Compound, Space group, Case, Functional, Theoretical VBM–CBM gap [eV], measured
double perovskite Sr2AlNbO6, -, biaxially strained by +3% in the (111) plane, r²SCAN, 3.18, -
ordered In0.5Ga0.5S, I4/mcm, -, r²SCAN, 0.20, -
orthorhombic CsPbBr3, -, -, r²SCAN+rVV10+SOC, 2.73, -
Al3GaPNAs2, Amm2, -, SCAN, 0.00, -
rutile SnO2, P42/mnm, -, mBEEF, 1.68, "band gap 3.6 eV (300 K, optical)"
niobium germanide (NbGe2), I4/mmm, in the unit cell of VGe2, mBEEF, 0.00, "unstrained NbGe2 (P6222): band gap 0 eV (a metal, no gap)"
chromium germanide (Cr3Ge), Pm-3n, "(111) in-plane biaxial strain of -4.5%, no out-of-plane cell relaxation", r²SCAN, 0.00, "unstrained Cr3Ge (A15, Pm-3n): band gap 0 eV (a metal, no gap)"
Sn2SiS2Se4, P3m1, at 3 GPa, HISS, 1.10, -
ordered Sc0.5Al0.5N, P-4m2, -, LC-ωPBE, 8.50, -
nickel germanide (Ni5Ge), C2/m, -, r²SCAN, 0.00, -
potassium lithium selenide (KLiSe), P-6m2, in the unit cell of KLiS, GW (G0W0 from HSE06), 4.43, -
Al3 In1 P3 Sb1, P3m1, in the unit cell of InAl3P3As, HSE, 0.92, -
intermetallic Mg3Y6Cu2Ni, Cmmm, -, HSE, 0.00, -
Pt1 S2 Se2 Sn1, C2/m, "uniaxial ε_[001] = +1.6%, ε⊥ = 0", HSE06+D3(BJ), 0.88, -
Ba1 Bi1 I1 O2, I4mm, strained +6.75% in shear between [100] and [001], r²SCAN, 2.39, -
ordered PbS0.8Te0.2, I-4m2, -, HISS, 1.04, -
As2 Na1 O7 Y1, C2, "uniaxial ε_[100] = +2%, ε⊥ = 0", LDA, 3.61, -
lanthanum indium oxide (La3InO), P4/mmm, -, vdW-DF-cx, 0.00, "La3InO (perovskite, Pm-3m): band gap 0 eV (a metal, no gap)"
ordered Zn0.5Cd0.5Se, P-4m2, -, SCAN+rVV10, 1.16, "Zn0.5Cd0.5Se (alloy, F-43m): band gap 2.1 eV (experimental value quoted from Adachi's 2009 compilation)"
hafnium zirconium titanium oxide (HfZr2TiO8), I-42m, -, HSEsol, 5.22, -
hafnium tantalum aluminum carbide (HfTaAlC), P-6m2, -, LAK, 0.00, -
intermetallic TiAg3, P63/mmc, biaxially strained by +2% in the (0001) plane, GGA-PBEsol, 0.00, -
cerium palladium antimonide (CePdSb), P63/mmc, -, HISS, 0.00, -
In2Al3As2Sb3, R3m, -, r²SCAN+D4, 0.64, -
intermetallic Mo5W, P4/mmm, in the unit cell of Ta5W, optB86b-vdW, 0.00, -
beryllium cadmium mercury telluride (Be2CdHgTe4), I-4, -, r²SCAN0, 2.86, -
ordered Mg0.5Cd0.5O, R-3m, -, M05-2X, 6.56, -
Al1 Ga1 Mg1 Se3 Te1, P1, -, HSE, 2.76, -
ordered AlP0.5Sb0.5, R3m, [0001] axis strained uniaxially by +2.25%, HSE, 0.91, -
yttrium gold oxide (Y2AuO2), I4/mmm, -, HSE, 0.00, -
lanthanum rhodium fluoride (LaRhF6), R-3, -, r²SCAN0, 5.73, -
cesium zinc tin telluride (Cs2Zn2SnTe4), C2/m, -, DD-RSH-CAM, 1.34, -